Mg2Hg2Te3Se (space group Fmm2, No. 42) by MS0 => atomic volume 32 Å³/atom
Na2NbO3F (space group I4mm) by HSEsol => theoretical smallest direct gap 4.066 eV
BaLuO6I (space group P312), +3% biaxial strain in the (0001) plane by DFT (r2SCAN) => lowest zone-center optical phonon frequency (negative if imaginary) 80.10 cm-1
ZrPtPb (space group F-43m), on the lattice of ZrPtSn by DFT (PBEsol) => theoretical smallest direct gap 1.585 eV
LaRu2Zn2C (space group P4/mmm, No. 123) by DFT-LDA (remark: doubtful: it includes the strain energy of another functional's geometry) => formation energy per atom -0.3 eV/atom
BaNi2As2 (space group C2/m, No. 12) by DFT (PBEsol) => atomic volume 19 Å³/atom
TiRhNiCu (space group Pmmm, No. 47) by DFT-LDA => theoretical E_gap 0.0 eV
InGa2Sb3 (space group C2/m) by r2SCAN+D4 => theoretical smallest direct gap 0.168 eV
Sr2MnO3 (space group Immm) by hybrid DFT (HSE06) => lowest zone-center optical phonon frequency (negative if imaginary) 120.1 cm-1
ZnHg4Se2Te3 (space group I-4m2, No. 119), on the lattice of CdHg4Se2Te3 by HISS => theoretical smallest direct gap 0.411 eV
Pb6S2Te3Se (space group Amm2, No. 38) by DFT (r2SCAN) => formation energy per atom -0.5 eV/atom
BaIn2P2 (space group P6_3/mmc, No. 194) by optB86b-vdW (remark: doubtful: the gap is so narrow that the bands may be crossed or inverted) => theoretical smallest direct gap 0.050 eV
Si3GeSn2 (space group I-4m2, No. 119) by GFN1-xTB (tight binding) (remark: without LO-TO splitting) => highest Γ-point phonon frequency 370 cm-1
SrMg5Bi4 (space group P-3m1, No. 164) by PET-OMAD-S (machine-learned potential) => compression modulus 36 GPa
TiZrO4 (space group Pmc21) by DFT (PBEsol) => θ_D from the mean sound velocity 336.0 K
La3ZnCdSn2 (space group Imm2) by rev-vdW-DF2 (remark: doubtful: it includes the strain energy of another functional's geometry) => alloy formation enthalpy from the Immm parent compounds La3Zn2Sn2 and La3Cd2Sn2 2.567 meV per atom
trigonal selenium (space group P3_121, No. 152), -2% biaxial strain in the (10-10) plane by r2SCAN+D3(BJ) (remark: without LO-TO splitting) => highest Γ-point phonon frequency 238 cm-1 [measured: unstrained Se (trigonal, P3121): highest zone-centre phonon 233 cm⁻¹ (vibrational spectroscopy)]
NbAs (space group I41md), +1.2% biaxial strain in the (100) plane by hybrid DFT (HSE06) => theoretical E_gap 0.0 eV [measured: unstrained NbAs (I41md): band gap 0 eV (metallic, no gap)]
CdBe4S2Se3 (space group Imm2), +3% uniaxial strain along [010] by DFT-LDA => atomic volume 17 Å³/atom
Li2O (space group P42/mnm), +3% biaxial strain in the (001) plane, other dimensions held by HSEsol => theoretical smallest direct gap 4.636 eV
AlLaRu2Ge2 (space group P4mm, No. 99) by PET-OMat-S (machine-learned potential) => atomic volume 20 Å³/atom
ZrTiSi (space group I4/mmm, No. 139), +2.4% biaxial strain in the (001) plane by DFT (PBEsol) => lowest zone-center optical phonon frequency (negative if imaginary) 131.8 cm-1
InSbV2O8 (space group P2, No. 3) by AK13 => conduction-band effective mass 2.36 m0
SrBa2Br5Cl (space group Cm, No. 8) by hybrid DFT (HSE06) => theoretical E_gap 5.6 eV
In2Ga2As3Sb (space group P3m1), +0.8% uniaxial strain along [1-100] by DFT (PBEsol) => lowest zone-center optical phonon frequency (negative if imaginary) 27.63 cm-1
In2GaAlP3Sb (space group Cm) by hybrid DFT (HSE06) => atomic volume 25 Å³/atom
BaYZn4 (space group Immm, No. 71) by MACE-MPA-0 (machine-learned potential) (remark: doubtful: it relaxed to a cell whose proportions differ from the given one's by over 8%) => atomic volume 24 Å³/atom
CaAg2SnSe4 (space group I-4, No. 82) by PET-OMat-S (machine-learned potential) => compression modulus 38 GPa
Cd4ZnSTe4 (space group Cm, No. 8) by MACE-MPA-0 (machine-learned potential) => formation energy per atom -0.5 eV/atom
Pb4SeS2Te (space group Pmmm, No. 47) by BEEF-vdW => theoretical smallest direct gap 0.431 eV
YNiSiN (space group P4/nmm, No. 129) by DFT (PBEsol) => formation energy per atom -1.2 eV/atom
InGaPSb (space group Pm, No. 6) by rev-vdW-DF2 => formation energy per atom -0.1 eV/atom